{"compound": "F10HgIn2Zn", "space_group": "P-1", "method": "DFT (PBEsol)", "lattice constant a [Å]": 5.192, "lattice constant b [Å]": 5.802, "unit cell dimension c [Å]": 7.746, "crystallographic density D_x [g/cm^3]": 5.507, "nearest-neighbor distance averaged over all atoms [Å]": 2.043}
{"compound": "BeCdSi2As4", "space_group": "I-4", "method": "r2SCAN meta-GGA", "lattice constant a [Å]": 5.599, "unit cell dimension c [Å]": 10.93, "crystallographic density D_x [g/cm^3]": 4.626, "nearest-neighbor distance averaged over all atoms [Å]": 2.360}
{"compound": "CdOTe2Zn2", "space_group": "Imm2", "method": "r2SCAN meta-GGA", "lattice constant a [Å]": 4.043, "lattice constant b [Å]": 4.227, "unit cell dimension c [Å]": 16.42, "crystallographic density D_x [g/cm^3]": 6.088, "nearest-neighbor distance averaged over all atoms [Å]": 2.394, "mean nearest-neighbour (NN) distance of oxygen for a coordination number of 4 [Å]": 2.209}
{"compound": "Ba3LaO4", "space_group": "I4/mmm", "method": "r2SCAN meta-GGA", "lattice constant a [Å]": 5.418, "unit cell dimension c [Å]": 10.92, "crystallographic density D_x [g/cm^3]": 6.370, "nearest-neighbor distance averaged over all atoms [Å]": 2.603}
{"compound": "Mg3Pb4S7", "space_group": "R-3m", "system": "+1.5% uniaxial strain along [0001]", "method": "r2SCAN meta-GGA", "lattice constant a [Å]": 3.942, "unit cell dimension c [Å]": 71.13, "crystallographic density D_x [g/cm^3]": 5.861, "nearest-neighbor distance averaged over all atoms [Å]": 2.815, "shortest bond length from Mg to its first coordination sphere [Å]": 2.675, "longest Mg–neighbour distance in the first coordination sphere [Å]": 2.712}
{"compound": "cobalt zirconium hexafluoride", "space_group": "R-3", "system": "at 3 GPa", "method": "r2SCAN meta-GGA", "remark": "doubtful: two programs disagree under PBEsol", "lattice constant a [Å]": 5.004, "unit cell dimension c [Å]": 14.09}
{"compound": "B3NP2", "space_group": "Imm2", "system": "+1.2% uniaxial strain along [001]", "method": "r2SCAN meta-GGA", "lattice constant a [Å]": 3.003, "lattice constant b [Å]": 9.014, "unit cell dimension c [Å]": 4.295, "crystallographic density D_x [g/cm^3]": 3.096, "nearest-neighbor distance averaged over all atoms [Å]": 1.728, "shortest bond length from P to its first coordination sphere [Å]": 1.929}
{"compound": "AgAsCl6Fr2", "space_group": "Fm-3m", "method": "r2SCAN meta-GGA", "lattice constant a [Å]": 10.51, "crystallographic density D_x [g/cm^3]": 4.821, "nearest-neighbor distance averaged over all atoms [Å]": 2.782, "shortest bond length from Ag to its first coordination sphere [Å]": 2.731, "longest Ag–neighbour distance in the first coordination sphere [Å]": 2.731}
{"compound": "CaGaAlSe2S2", "space_group": "P21", "system": "+1.6% biaxial strain in the (010) plane", "method": "r2SCAN meta-GGA", "lattice constant a [Å]": 7.082, "lattice constant b [Å]": 7.594, "unit cell dimension c [Å]": 7.088, "crystallographic density D_x [g/cm^3]": 3.389, "nearest-neighbor distance averaged over all atoms [Å]": 2.390, "longest Ga–neighbour distance in the first coordination sphere [Å]": 2.444}
{"compound": "ordered Ge0.375Si0.625", "space_group": "R3m", "method": "r2SCAN meta-GGA", "lattice constant a [Å]": 3.906, "unit cell dimension c [Å]": 38.24, "crystallographic density D_x [g/cm^3]": 3.533, "nearest-neighbor distance averaged over all atoms [Å]": 2.380}
{"compound": "CSiSn2", "space_group": "P3m1", "system": "+1% uniaxial strain along [0001]", "method": "r2SCAN meta-GGA", "lattice constant a [Å]": 3.881, "unit cell dimension c [Å]": 6.609, "crystallographic density D_x [g/cm^3]": 5.345, "nearest-neighbor distance averaged over all atoms [Å]": 2.320, "shortest bond length from C to its first coordination sphere [Å]": 2.223, "longest C–neighbour distance in the first coordination sphere [Å]": 2.333}
{"compound": "alpha-silver gallate", "method": "HSE06 hybrid DFT", "lattice constant a [Å]": 2.997, "unit cell dimension c [Å]": 18.56, "crystallographic density D_x [g/cm^3]": 7.230, "nearest-neighbor distance averaged over all atoms [Å]": 2.022, "mean nearest-neighbour (NN) distance of gallium for a coordination number of 6 [Å]": 1.997, "measured": "a = 2.989, c = 18.534 Å (3-layer polytype, powder)"}
{"compound": "Al4N3P", "space_group": "P-43m", "method": "r2SCAN meta-GGA", "lattice constant a [Å]": 4.650, "crystallographic density D_x [g/cm^3]": 2.988, "nearest-neighbor distance averaged over all atoms [Å]": 1.990, "shortest bond length from P to its first coordination sphere [Å]": 2.193, "longest P–neighbour distance in the first coordination sphere [Å]": 2.193}
{"compound": "S4Se2Sn2Zr", "space_group": "Cm", "system": "-0.75% biaxial strain in the (010) plane", "method": "r2SCAN+D3(BJ)", "lattice constant a [Å]": 13.55, "lattice constant b [Å]": 3.726, "unit cell dimension c [Å]": 8.890, "crystallographic density D_x [g/cm^3]": 4.720, "nearest-neighbor distance averaged over all atoms [Å]": 2.571, "shortest bond length from Se to its first coordination sphere [Å]": 2.650}
{"compound": "trilithium antimonide", "space_group": "Fm-3m", "method": "HSE06 hybrid DFT", "lattice constant a [Å]": 6.513, "crystallographic density D_x [g/cm^3]": 3.428, "nearest-neighbor distance averaged over all atoms [Å]": 2.820, "shortest bond length from Sb to its first coordination sphere [Å]": 2.820, "longest Sb–neighbour distance in the first coordination sphere [Å]": 2.820, "measured": "a = 6.572 Å (β, BiF3 type, low-temperature phase, below 923 K), density = 3.29 g/cm³ (β)"}
{"compound": "lead monotelluride", "space_group": "P6_3/mmc", "system": "+1.2% biaxial strain in the (11-20) plane", "method": "r2SCAN meta-GGA", "lattice constant a [Å]": 4.571, "unit cell dimension c [Å]": 8.024, "crystallographic density D_x [g/cm^3]": 7.755, "nearest-neighbor distance averaged over all atoms [Å]": 3.299, "shortest bond length from Pb to its first coordination sphere [Å]": 3.299, "longest Pb–neighbour distance in the first coordination sphere [Å]": 3.308, "measured": "unstrained PbTe (altaite, Fm-3m): density = 8.164 g/cm³ (293 K)"}
{"compound": "As3GaIn5PSb2", "space_group": "P1", "system": "-1.2% biaxial strain in the (010) plane", "method": "r2SCAN meta-GGA", "lattice constant a [Å]": 6.077, "lattice constant b [Å]": 6.226, "unit cell dimension c [Å]": 9.593, "crystallographic density D_x [g/cm^3]": 5.512, "nearest-neighbor distance averaged over all atoms [Å]": 2.575, "shortest bond length from Ga to its first coordination sphere [Å]": 2.415}
{"compound": "columbium", "space_group": "Fddd", "method": "r2SCAN meta-GGA", "lattice constant a [Å]": 2.740, "lattice constant b [Å]": 5.418, "unit cell dimension c [Å]": 9.892, "crystallographic density D_x [g/cm^3]": 8.404, "nearest-neighbor distance averaged over all atoms [Å]": 2.740, "measured": "Nb (bcc, Im-3m): density = 8.56 g/cm³"}
{"compound": "zinc monoxide", "space_group": "I4cm", "system": "-4.5% biaxial strain in the (110) plane", "method": "r2SCAN meta-GGA", "lattice constant a [Å]": 6.394, "unit cell dimension c [Å]": 4.969, "crystallographic density D_x [g/cm^3]": 5.341, "nearest-neighbor distance averaged over all atoms [Å]": 1.878, "shortest bond length from O to its first coordination sphere [Å]": 1.854, "longest O–neighbour distance in the first coordination sphere [Å]": 1.999, "measured": "unstrained ZnO (zincite, P63mc): density = 5.6 g/cm³ (synthetic)"}
{"compound": "BaPt2Zn2", "space_group": "I4/mmm", "method": "r2SCAN meta-GGA", "lattice constant a [Å]": 4.363, "unit cell dimension c [Å]": 10.97, "crystallographic density D_x [g/cm^3]": 10.46, "nearest-neighbor distance averaged over all atoms [Å]": 2.741, "shortest bond length from Pt to its first coordination sphere [Å]": 2.583, "longest Pt–neighbour distance in the first coordination sphere [Å]": 2.721}
{"compound": "AlAuTiZn", "space_group": "Pmmm", "method": "r2SCAN meta-GGA", "lattice constant a [Å]": 3.878, "lattice constant b [Å]": 4.006, "unit cell dimension c [Å]": 4.012, "crystallographic density D_x [g/cm^3]": 8.983, "nearest-neighbor distance averaged over all atoms [Å]": 2.788}
{"compound": "BiK3O9Ta2", "space_group": "P-3m1", "method": "r2SCAN meta-GGA", "lattice constant a [Å]": 5.716, "unit cell dimension c [Å]": 7.007, "crystallographic density D_x [g/cm^3]": 6.971, "nearest-neighbor distance averaged over all atoms [Å]": 2.165}
{"compound": "Cd6SSe7Zn2", "space_group": "P3m1", "system": "+3% biaxial strain in the (0001) plane", "method": "HSE06 hybrid DFT", "lattice constant a [Å]": 4.365, "unit cell dimension c [Å]": 27.21, "crystallographic density D_x [g/cm^3]": 5.141, "nearest-neighbor distance averaged over all atoms [Å]": 2.593, "shortest bond length from Cd to its first coordination sphere [Å]": 2.552, "longest Cd–neighbour distance in the first coordination sphere [Å]": 2.672}
{"compound": "C4Si3W", "space_group": "Amm2", "system": "-3% biaxial strain in the (001) plane", "method": "r2SCAN meta-GGA", "lattice constant a [Å]": 2.977, "lattice constant b [Å]": 6.157, "unit cell dimension c [Å]": 9.366, "crystallographic density D_x [g/cm^3]": 6.116, "nearest-neighbor distance averaged over all atoms [Å]": 1.878, "shortest bond length from Si to its first coordination sphere [Å]": 1.846}
{"compound": "AlPSSe3", "space_group": "P1", "method": "r2SCAN meta-GGA", "lattice constant a [Å]": 5.799, "lattice constant b [Å]": 5.892, "unit cell dimension c [Å]": 6.087, "crystallographic density D_x [g/cm^3]": 3.502, "nearest-neighbor distance averaged over all atoms [Å]": 2.178}
{"compound": "Hg3MgSeTe3", "space_group": "R3m", "method": "r2SCAN meta-GGA", "lattice constant a [Å]": 4.572, "unit cell dimension c [Å]": 44.49, "crystallographic density D_x [g/cm^3]": 6.729, "nearest-neighbor distance averaged over all atoms [Å]": 2.765}
{"compound": "CrMn3Mo2", "space_group": "R-3m", "system": "-0.5% biaxial strain in the (0001) plane", "method": "r2SCAN meta-GGA", "lattice constant a [Å]": 4.714, "unit cell dimension c [Å]": 11.46, "crystallographic density D_x [g/cm^3]": 9.229, "nearest-neighbor distance averaged over all atoms [Å]": 2.476, "shortest bond length from Cr to its first coordination sphere [Å]": 2.346, "longest Cr–neighbour distance in the first coordination sphere [Å]": 2.346}
{"compound": "CdSe3Zn2", "space_group": "Imm2", "system": "at 4 GPa", "method": "r2SCAN meta-GGA", "lattice constant a [Å]": 4.009, "lattice constant b [Å]": 12.10, "unit cell dimension c [Å]": 5.738, "crystallographic density D_x [g/cm^3]": 5.727, "nearest-neighbor distance averaged over all atoms [Å]": 2.437, "shortest bond length from Se to its first coordination sphere [Å]": 2.404}
{"compound": "Hg3MgS2Te2", "space_group": "R3m", "system": "-2% biaxial strain in the (0001) plane", "method": "r2SCAN meta-GGA", "lattice constant a [Å]": 4.314, "unit cell dimension c [Å]": 43.90, "crystallographic density D_x [g/cm^3]": 6.658, "nearest-neighbor distance averaged over all atoms [Å]": 2.627, "shortest bond length from S to its first coordination sphere [Å]": 2.521, "longest S–neighbour distance in the first coordination sphere [Å]": 2.613}
{"compound": "In4GaAsSb4", "space_group": "Imm2", "system": "at 1.5 GPa", "method": "r2SCAN meta-GGA", "lattice constant a [Å]": 4.472, "lattice constant b [Å]": 4.470, "unit cell dimension c [Å]": 31.60, "crystallographic density D_x [g/cm^3]": 5.735, "nearest-neighbor distance averaged over all atoms [Å]": 2.713, "shortest bond length from In to its first coordination sphere [Å]": 2.662}
{"compound": "GeMg4S5", "space_group": "I4", "method": "DFT (PBEsol)", "lattice constant a [Å]": 8.259, "unit cell dimension c [Å]": 5.239, "crystallographic density D_x [g/cm^3]": 3.069, "nearest-neighbor distance averaged over all atoms [Å]": 2.586, "mean nearest-neighbour (NN) distance of sulfur for a coordination number of 6 [Å]": 2.614}
{"compound": "ZrCo3Si2", "space_group": "P6/mmm", "method": "DFT (PBEsol)", "lattice constant a [Å]": 4.938, "unit cell dimension c [Å]": 3.543, "crystallographic density D_x [g/cm^3]": 7.196, "nearest-neighbor distance averaged over all atoms [Å]": 2.370}